First-principles data

lithium thulium oxide (space group #62) / r²SCAN (remark: 4f levels left out) / computed VBM–CBM gap: 5.50 eV
sulvanite-type Cu3TaS4 (space group P-43m) / r²SCAN / fully quasi-harmonic mean linear thermal expansivity at room temperature computed with r2SCAN: 15.4 10⁻⁶/K / magnitude of negative relative to positive mode contributions to the thermal expansion coefficient at room temperature (r2SCAN): 4 %
K3AlF6 (space group P21/c), no spin / r2SCAN+rVV10 / formation enthalpy: -3.47 eV/atom; vs experimental value: K3AlF6 (I41/a): formation enthalpy = -3326.3 kJ/mol (298 K)
CoTiP (space group #62) / r²SCAN / spectral width of the hyperbolic region: 0.00 eV / C*ab: 2 / color coordinate L*: 77 / colour coordinate a*: 2 / color coordinate b*: -1 / integrated solar absorptance A_sol of an optically flat surface: 44 %
GdYP2O8 (space group #119) / r2SCAN, Reuss's bound at 300 K / r2SCAN Reuss-averaged bulk modulus at room temperature: 136 GPa
Cu2SrSi2P2 (space group #71), element: Sr / PET-MAD, harmonic (on a structure that the potential relaxed and DFT didn't) / frequency of the softest zone-centre optic mode with a machine-learning interatomic potential (negative when imaginary): 36 cm⁻¹ / maximum phonon frequency at Γ from a machine-learned interatomic potential (no NAC): 471 cm⁻¹ / phonon ω_min over cell-doubling q (ML potential, < 0 if imaginary): -30 cm⁻¹ / frequency of the most unstable phonon mode with a machine-learned interatomic potential (negative, or 0 if all modes are stable): -38 cm⁻¹ / highest phonon wavenumber calculated with a machine-learning force field: 471 cm⁻¹
CuAg2AsS4 (space group #31), temperature: 300 / r²SCAN / Γ_4ph/Γ_total of heat-carrying phonons at room temperature (r2SCAN, BTE): 27 % / phonon mean free path at 50% cumulative lattice thermal conductivity at room temperature (BTE, r2SCAN): 23.0 nm
MgCuF5 (space group #15) / r2SCAN with independent particles and HSE06's gap, at long wavelengths / long-wavelength birefringence in the independent-particle approximation: 0.391 / static refractive index in the independent-particle approximation: 1.67
Pb3TiO6 (space group Cm) / HSE / computed minimum direct band gap: 2.67 eV / computed Eg^SOC: 2.59 eV
LiZn4GaO6 (space group C222) / r²SCAN / volume per atom: 11.4 Å³/atom
AuAsSe (space group Pca21) / HSE / computed VBM–CBM gap: 0.82 eV
ZrSi2-type hafnium digermanide / PBEsol with the coupling to phonons / electronic specific heat coefficient γ: 3.00 mJ/(mol K²)
CuKSe (space group #194) / r²SCAN / CBM effective mass: 0.14 m_e
Sr4As2BrCl (space group #10) / r2SCAN+rVV10 / formation enthalpy: -1.92 eV/atom
Th3Si4 (space group #71) / r²SCAN / formation enthalpy: -0.68 eV/atom
LiPtAg (space group F-43m) / r²SCAN / formation enthalpy: 0.10 eV/atom
LiHgBF6 (space group #1), wavelength: 532 / at 532 nm, r2SCAN carried to HSE06's gap by Miller's rule / d_eff (532 nm, best phase-matching direction): 0.52 pm/V / phase-matched figure of merit d_eff²/n³ at 532 nm: 0.096 pm²/V² / Kurtz–Perry effective NLO coefficient dKP at a fundamental wavelength of 532 nm: 0.42 pm/V / maximum SHG coefficient d for parallel pump and harmonic polarizations at 532 nm: 0.77 pm/V
ThNa2Sb2 (space group #164) / r2SCAN+rVV10 / average effective mass of the heavier carrier: 0.74 m_e
Cu2Li5Ge2 (space group #164) / r²SCAN / volume per atom: 13.8 Å³/atom
Sn2RbCl5 (space group #140) / r2SCAN+rVV10 (remark: without LO-TO splitting) / maximum zone-center phonon frequency (no LO-TO splitting): 256 cm⁻¹
NiYbPF (space group #129) / r²SCAN / mass per unit volume: 8.23 g cm⁻³ / energy above the convex hull of competing phases: -6 meV per atom / atomisation energy per atom: 4.90 eV/atom / N(EF): 0.67 per eV per atom
GeP4Br4 (space group #216) / r²SCAN / magnetic moment per atom: 0.00 Bohr magnetons per atom
NaSbTe2 (space group #194) / r2SCAN, of the electrons alone, at long wavelengths / index of refraction (n): 3.685 / birefringence: 1.334
CdTlBrF2 (space group #99) / the Bethe-Salpeter equation (on r2SCAN's bands) / total oscillator strength f_tot of the first bright exciton: 3.02 per nm³ / exciton singlet–triplet splitting: 165.2 meV / BSE binding energy of the lowest singlet exciton: 0.853 eV / energy offset ΔE of the lowest optically bright exciton from the lowest singlet state: 0.000 meV
IrZr3 (space group #121) / r2SCAN+rVV10 / formation enthalpy: -0.56 eV/atom
boron oxide-I / r²SCAN / mass per unit volume: 2.53 g cm⁻³ / energy above the convex hull of competing phases: -1925 meV per atom / atomisation energy per atom: 6.72 eV/atom; vs experimental value: density = 2.56 g/cm³ (B2O3-I (hexagonal)), cohesive energy = 6.4718 eV per atom (hexagonal, 0 K)
GaLiKH5 (space group #146) / GGA-PBE / formation enthalpy: -0.13 eV/atom
BaAg2GeSe4 (space group #23) / r2SCAN, averaged at 300 K / average hole effective mass: 0.398 m_e
zinc hydroxide (space group #36) / r2SCAN+D4 / volume per atom: 8.2 Å³/atom; vs experimental value: Zn(OH)2 (P212121): volume = 10.66 Å³/atom (120 K, diffraction)
Pt2Pd2Sr2P3 (space group #119) / PBEsol, at 300 K with vibrations / mean atomic volume at room temperature from the PBEsol functional with lattice vibrations: 18.62 Å³/atom
SnCsF5 (space group #12) / r²SCAN / formation enthalpy: -2.88 eV/atom
Rh2Tc (space group #63) / r²SCAN / TD-DFT reflectivity R at λ = 58.4 nm: 28.5 % / TD-DFT reflectivity R at λ = 30.4 nm: 0.98 % / TDDFT absorption depth at 58.4 nm: 3.8 nm / TDDFT absorption depth at 30.4 nm: 13.9 nm